HSE06@PBE predicts that a 2D form of ZrPtSSe<sub>3</sub> (both in-plane lattice constants changed by +1.5%) has a theoretical direct band gap of 1.746 eV. r2SCAN gives Ru<sub>9</sub>Nb<sub>2</sub>Ta (Cmmm) ((100) plane strained biaxially by +1.6%) an a-axis lattice constant of 5.418 angstrom, a b of 16.70 angstrom, a cell parameter along the c axis of 3.939 angstrom, a density ρ of 11.89 g/cm3, a mean nearest-neighbour (NN) spacing of 2.707 angstrom and a minimum first-shell distance around Nb of 2.709 angstrom. PBEsol predicts that Sn<sub>2</sub>Cd<sub>3</sub>Pt<sub>3</sub> (Pm) ((001) plane strained biaxially by -2%) has a mean density of states in a window of roughly ±0.2 eV centred on E<sub>F</sub> of 0.335 states/eV per atom and an average in-plane normal stress (+ tensile, − compressive) of -1.949 GPa. LDA predicts that VNi2 (I4/mmm) has a theoretical bandgap of 0.00 eV. GFN1-xTB (tight binding) gives Ag<sub>2</sub>Cl<sub>3</sub> (R-3c) (same cell size and shape as Ag<sub>2</sub>Br<sub>3</sub>) a mean density of states in a window of roughly ±0.2 eV centred on E<sub>F</sub> of 1.397 states/eV per atom. LDA (VWN) predicts that Sc<sub>2</sub>CO (R-3m) ((0001) plane strained biaxially by +0.8%) has a mean density of states in a window of roughly ±0.2 eV centred on E<sub>F</sub> of 0.076 states/eV per atom. PBE predicts that LaY2 (P-6m2) has a mean density of states in a window of roughly ±0.2 eV centred on E<sub>F</sub> of 1.890 states/eV per atom. PBEsol gives Al<sub>2</sub>Ni (P-3m1) a mean density of states in a window of roughly ±0.2 eV centred on E<sub>F</sub> of 0.403 states/eV per atom and a ⟨v<sub>F</sub>⟩ of 5.992 10⁵ m/s. MACE-MPA-0 (machine-learned potential) gives ordered BaCd0.5Hg0.5O2 (Pmn21) (remark: without LO-TO splitting) a highest phonon wavenumber at q = 0 (without LO–TO splitting) of 435 cm-1. MACE-MPA-0 (machine-learned potential) predicts that TiBa<sub>6</sub>SiO<sub>10</sub> (I-42m) has a lowest zone-centre optic mode frequency (negative when imaginary) of -34.65 cm-1. HSE06@PBE predicts that Zn<sub>2</sub>MgO<sub>3</sub> (P6<sub>3</sub>mc) has a theoretical direct band gap of 3.183 eV. Experiment gives Zn2MgO3 (alloy, P63mc) a band gap of 3.99 eV (film, optical transmission). PET-OMat-S (machine-learned potential) predicts that Al<sub>4</sub>P<sub>3</sub>As (Amm2) has a G<sub>Hill</sub> of 44.66 GPa, a polycrystalline Young's modulus (Hill) of 112.7 GPa, a Voigt-Reuss-Hill Poisson ratio ν<sub>VRH</sub> of 0.262, a Vickers hardness (empirical model) of 6.744 GPa, a longitudinal wave speed c<sub>L</sub> in a polycrystal of 7.213 km/s and a transverse wave speed c<sub>T</sub> in a polycrystalline solid of 4.097 km/s.